First-principles data

In the lab, CdS (P63mc) shows a volume of 25.12 Å³/atom (diffraction). wurtzite CdS was studied in DFT (PBEsol), where its volume per atom equals 25 Å³/atom.
Within DFT (PBE), ordered Zr0.5Ti0.5Si2 (space group F222, No. 22) is found to have a volume per atom of 16 Å³/atom.
Ti2CN (space group P-3m1, No. 164) (uniaxial strain ε = +0.75% along [0001]) was studied in MACE-MPA-0 (machine-learned potential), where its volume per atom equals 10 Å³/atom.
Measurements on unstrained NiGe (Pnma) find a volume of 13.40 Å³/atom (diffraction). MnP-type NiGe (uniaxial strain ε = +1.6% along [100]) was studied in CHGNet 0.3.0 (machine-learned potential), where its volume per atom equals 14 Å³/atom.